DFT results

DFT-LDA gives Ti6InSn (space group P-6m2) a density of states N(E) averaged over approximately EF ± 0.2 eV of 0.885 states/eV per atom.
r2SCAN meta-GGA gives rock-salt magnesium selenide (space group Fm-3m) (-3% uniaxial strain along [111], other dimensions held) a lowest optical phonon frequency at Γ (imaginary shown as negative) of 200.1 1/cm.
DFT (PBEsol) predicts that Sr4SbAs3H4 (space group Cm) has a K0 of 35 GPa.
r2SCAN meta-GGA gives Ta6CSb (space group R-3) a ΔHf of -0.1 eV/atom.
r²SCAN+rVV10 predicts that TiCu5 (space group Cmmm) (on the lattice of TiPt5) has a density of states N(E) averaged over approximately EF ± 0.2 eV of 0.799 states/eV per atom.
DFT (PBEsol) predicts that ordered Hg0.2Zn0.8S (space group I-4) (-0.8% biaxial strain in the (001) plane) has an atomic volume of 20 Å3/atom.
DFT (PBEsol) predicts that K2HgSnSe4 (space group I-42m) (+3% biaxial strain in the (001) plane) has an atomic volume of 29 Å3/atom. In the lab, unstrained K2HgSnSe4 (I-42m) shows a volume of 28.27 Å³/atom (diffraction).
r2SCAN meta-GGA gives MnRh2Al3 (space group P4/mmm) (+1% biaxial strain in the (110) plane) a cell parameter a of 2.930 Å, a lattice parameter c of 9.467 Å, a crystal density of 6.985 g/cm^3, an average nearest-neighbour interatomic distance of 2.578 Å, a shortest Mn nearest-neighbour distance of 2.639 Å and a distance from manganese to the furthest atom in its first coordination sphere of 2.666 Å.